Calculated properties

With DFT-r2SCAN, we obtain for SnSi7 [Cm] (+1.5% uniaxial strain along [100]) a maximum first-shell bond length around tin of 2.565 Å and a mean transverse normal strain of -0.329 %.
With DFT-PBE, we obtain for a 2D form of TiSSe (remark: doubtful) an electron work function of 5.46 eV.
Calculations on K<sub>4</sub>NaCrO<sub>4</sub> [Pmmn] with PBE+U yield a cell volume per atom of 19.8 Å³/atom.
Calculations on WMoS2Se2 [Pm] (+3% biaxial strain in the (001) plane, other dimensions held) with PBE0@PBE yield a calculated lowest direct band-gap energy E<sub>dir</sub> of 2.272 eV. In experiments on WMoS2Se2 (alloy, P63/mmc), the optical gap is 1.74 eV (nanostructure, UV-Vis absorbance).